{"formula": "ZrTa2C3", "sg": "Pmmn", "case": "(010) surface, 6.8 Å film", "xc": "rev-vdW-DF2", "density of states within about 0.2 eV of the Fermi level [states/eV per atom]": 0.258}
{"formula": "rhombohedral NbBSi2(11-20)", "sg": "R3m, no. 160", "case": "4.7 Å film", "xc": "PBE", "work function [eV]": 4.35}
{"formula": "monoclinic NbTaDy2O8", "sg": "P2, no. 3", "xc": "PBEsol", "remark": "doubtful: the cells may be in different spin or electronic states, so their differences needn't come from the stated change", "energy of formation [eV per atom]": -3.21}
{"formula": "alpha-PbO2-type tin dioxide(010)", "sg": "Pbcn, no. 60", "case": "11.7 Å film", "xc": "revPBE+D3(BJ)", "electron affinity [eV]": 6.11, "experiment": "SnO2 (P42/mnm): electron affinity 4.8 eV"}
{"formula": "monoclinic Co2VTiSi2(010)", "sg": "P21/m, no. 11", "case": "3.6 Å film", "xc": "PBE", "density of states within about 0.2 eV of the Fermi level [states/eV per atom]": 1.010}
{"formula": "rhombohedral Al2Zn3S6", "sg": "R3, no. 146", "case": "nitrogen-on-sulfur substitution (site 3 of 4), 1 in 18", "xc": "r2SCAN", "lattice constant a [Å]": 6.505, "lattice constant c [Å]": 18.30, "mean distance from the doped site to its 3 nearest neighbours [Å]": 1.935, "change in volume per atom [%]": -1.746}
{"formula": "orthorhombic AgNa4Cl5", "sg": "Immm, no. 71", "xc": "PBE0@PBE", "calculated widest gap near the Fermi level [eV]": 5.049, "calculated gap between filled and empty levels [eV]": 5.049}
{"formula": "2H-MoS2", "sg": "P63/mmc", "case": "I substituting for S, 6.25% I", "xc": "PBE+D3(BJ)", "lattice constant a [Å]": 3.164, "lattice constant c [Å]": 12.35, "mean distance from the doped site to its 3 nearest neighbours [Å]": 2.787, "change in volume per atom [%]": 3.361}
{"formula": "tetragonal NbTaTe8", "sg": "P422, no. 89", "xc": "PET-MAD-S 1.6 (machine-learned potential)", "volume [Å³ per atom]": 30.4}
{"formula": "titanium monosilicide", "case": "(010) thin film, about 8 Å thick", "xc": "PBEsol", "lattice constant a [Å]": 3.607, "lattice constant b [Å]": 3.789, "mean distance to the nearest neighbour [Å]": 2.617, "height between the outermost atoms [Å]": 6.159}
{"formula": "Ta2TiMoS8", "sg": "Pmm2", "xc": "r2SCAN+rVV10", "density of states within about 0.4 eV of the Fermi level [states/eV per atom]": 0.563}
{"formula": "orthorhombic Co3FeY2B4", "sg": "C222, no. 21", "xc": "MACE-MPA-0 (machine-learned potential)", "volume [Å³ per atom]": 12.0}
{"formula": "orthorhombic GaInS2Te(010)", "sg": "Imm2, no. 44", "case": "7.5 Å film", "xc": "PBEsol", "electron affinity [eV]": 3.20}
{"formula": "hexagonal WSeTe", "sg": "P63mc, no. 186", "case": "isolated sheet, 3 layers", "xc": "rev-vdW-DF2", "remark": "doubtful: the gap is so narrow that the bands may be inverted", "mean electron mass [electron masses]": 0.53}
{"formula": "WTiCAl", "sg": "R3m", "case": "neutral Ti vacancy, 28-atom cell", "xc": "PBE", "mean outward shift of the defect site's first shell of neighbours [Å]": -0.004, "largest shift of a host atom [Å]": 0.098}
{"formula": "chalcopyrite silver indium selenide", "sg": "I-42d, no. 122", "xc": "HSEsol", "calculated band gap [eV]": 0.82, "experiment": "band gap 1.24 eV (chalcopyrite, direct)"}
{"formula": "CsCl-type LaHg", "sg": "Pm-3m", "case": "(110) surface, 13.8 Å film", "xc": "PBEsol", "work function [eV]": 2.26}
{"formula": "orthorhombic AlIn2N3(010)", "sg": "Imm2, no. 44", "case": "15.2 Å film", "xc": "revTPSS", "remark": "doubtful: it includes the strain energy of another functional's geometry", "surface energy [J/m²]": 1.61}
{"formula": "rhombohedral AlInS3", "sg": "R32, no. 155", "case": "germanium-on-indium substitution, 1 in 6", "xc": "PBE+D3(BJ)", "remark": "doubtful: it includes the strain energy of another functional's geometry", "substitution energy [eV]": 1.21}
{"formula": "HfZrTi4N6", "sg": "C2/m", "xc": "MACE-MPA-0 (machine-learned potential)", "bulk modulus [GPa]": 253}
{"formula": "rhombohedral silver tantalate", "sg": "R-3c, no. 167", "case": "titanium-on-tantalum substitution, 1 in 8", "xc": "PBEsol", "lattice constant a [Å]": 5.452, "lattice constant c [Å]": 13.79, "mean distance from the doped site to its 6 nearest neighbours [Å]": 1.981, "change in volume per atom [%]": -1.008}
{"formula": "cubic iron(001)", "sg": "Fm-3m, no. 225", "case": "13.6 Å film", "xc": "LDA", "remark": "doubtful", "surface energy [J/m²]": 4.00, "experiment": "Fe (phase not stated): mean surface energy 2 J/m² (at elevated temperature)"}
{"formula": "rhombohedral ZnMgO2(11-20)", "sg": "R-3m, no. 166", "case": "9.0 Å film", "xc": "rigid-ion Morse (force field)", "surface energy [J/m²]": 1.97}
{"formula": "trigonal ZnMg3O4(11-20)", "sg": "P3m1, no. 156", "case": "8.0 Å film", "xc": "rigid-ion Morse (force field)", "surface energy [J/m²]": 1.25}
{"formula": "zinc telluride", "case": "(10-10) thin film, about 11 Å thick, with Se for the outermost Te", "xc": "LDA", "calculated smallest direct gap [eV]": 1.224}
{"formula": "orthorhombic MoWNb(010)", "sg": "Fmm2, no. 42", "case": "11.3 Å film", "xc": "PET-OMat-S (machine-learned potential)", "surface energy [J/m²]": 2.74}
{"formula": "2H-SiGe(10-10)", "case": "13.6 Å film, hydrogen-capped", "xc": "HSE06@PBE", "ionization potential [eV]": 4.69}
{"formula": "rhombohedral magnesium silicon nitride(11-20)", "sg": "R3m, no. 160", "case": "6.2 Å film", "xc": "HSE06@PBE", "calculated band gap [eV]": 2.98, "experiment": "bulk MgSiN2 (wurtzite-type superstructure, orthorhombic, Pna21): band gap 5.6 eV (powder, X-ray absorption and emission spectroscopy)"}
{"formula": "orthorhombic AgLi2Sb", "sg": "Cmcm, no. 63", "xc": "PBE", "bulk modulus [GPa]": 32}
{"formula": "orthorhombic barium zinc fluoride(110)", "sg": "Cmc21, no. 36", "case": "4.0 Å film", "xc": "r2SCAN", "electron affinity [eV]": 1.51}
{"formula": "FeNiB2", "sg": "P21/m", "case": "(010) surface, 9.1 Å film", "xc": "PET-OMat-S (machine-learned potential)", "surface energy [J/m²]": 2.81}
{"formula": "tetragonal SnCdNa2S4(001)", "sg": "I-42m, no. 121", "case": "13.1 Å film", "xc": "PBE+D3(BJ)", "ionization potential [eV]": 6.19}